Q: What does DFT-PBEsol give for CrNaO2 (space group C2/m, #12)?
A: The largest local magnetic moment (spin contribution) is 2.682 μ_B.

Q: What does optB88-vdW give for RuLa2LiO6 (space group C2/m, #12)?
A: The largest local magnetic moment (spin contribution) is 1.899 μ_B.
In the lab, RuLa2LiO6 (P21/c) shows an ordered moment of 2.2 μB (powder, for Ru, neutron diffraction).

Task: estimate the mBEEF result for RhRbCs3O4 (space group Cm, #8) ([010]–[100] shear strain: +1.8%).
Answer: largest local magnetic moment (spin contribution) 1.622 μ_B

Task: estimate the MS-PBEl result for InTi2BaO6 (space group Cm, #8) (at the lattice parameters of BaTi2AlO6).
Answer: largest local magnetic moment (spin contribution) 0.767 μ_B

Task: estimate the WC result for BaSrScFeO6 (space group F-43m).
Answer: largest local magnetic moment (spin contribution) 2.201 μ_B

Task: estimate the LAK result for V2MnBaK2O8 (space group P-3m1, #164).
Answer: largest local magnetic moment (spin contribution) 4.508 μ_B

Task: estimate the DFT-r2SCAN result for TiCo2NiO6 (space group R3, #146).
Answer: largest local magnetic moment (spin contribution) 2.777 μ_B

Q: What does AM05 give for CoCdMgAs2O8 (space group P1, #1) (biaxial ε∥ = +0.8%, (001) plane)?
A: The largest local magnetic moment (spin contribution) is 2.581 μ_B.

Task: estimate the DFT (LDA) result for ZrMnY2S6 (space group R3, #146) (uud spin arrangement).
Answer: largest local magnetic moment (spin contribution) 4.178 μ_B and relative total energy (ferromagnetic start = 0) -21.97 meV per Mn atom

Q: What does DFT-HSE06 give for NiAg2GeSe4 (space group I-4, #82) (alternating spin-up and spin-down (001) planes)?
A: The largest local magnetic moment (spin contribution) is 1.526 μ_B and the E − E(FM start) is -1.87 meV per Ni atom.

Task: estimate the LDA+U result for MnMg3O4 (space group Pmmm, #47).
Answer: largest local magnetic moment (spin contribution) 4.547 μ_B

Task: estimate the DFT-HSE06 result for Mn6S4SeTe (space group Cm, #8) (at the lattice parameters of Cd6S4SeTe).
Answer: largest local magnetic moment (spin contribution) 4.668 μ_B